MoP2 (space group Cmc21), +2% biaxial strain in the (100) plane; DFT-HSE06; computed band gap 0.00 eV [measured: unstrained MoP2 (orthorhombic Cmc21): band gap = 0 eV (metallic, no gap)]
Ti3ZnN2 (space group P63/mmc); DFT-r2SCAN; volume 11.9 Å³ per atom
WVGeSi3 (space group Amm2); DFT-HSE06; density of states within about 0.2 eV of the Fermi level 0.260 states/eV per atom
Y2ZnIn3 (space group Cm); DFT-PBEsol (remark: without LO-TO splitting); highest zone-center phonon frequency 190 cm⁻¹
Zr2VC3 (space group I4/mmm); DFT-r2SCAN; density of states within about 0.2 eV of the Fermi level 0.376 states/eV per atom; Drude plasma energy (mean over directions) 4.314 eV; Drude plasma energy (in the basal plane) 4.136 eV; Drude plasma energy (along c) 4.649 eV; resistivity times mean free path, ρλ (mean over directions) 13.14 10⁻¹⁶ Ω m²; resistivity times mean free path, ρλ (in the basal plane) 13.59 10⁻¹⁶ Ω m²
MnCo5 (space group P-62m); DFT-PBEsol (remark: doubtful); density of states within about 0.2 eV of the Fermi level 1.207 states/eV per atom; spin polarisation near the Fermi level -12.42 %; shear modulus (Hill average) 137.1 GPa; Young's modulus (Hill average) 340.4 GPa; elastic constant C11 412.7 GPa; elastic constant C12 137.3 GPa
Cu2InGaO4 (space group P2/m); DFT-r2SCAN (remark: doubtful); hole mass (harmonic mean over directions) 1.188 m_e
HfZnNiAl (space group F-43m); MS-PBEl; computed band gap 0.00 eV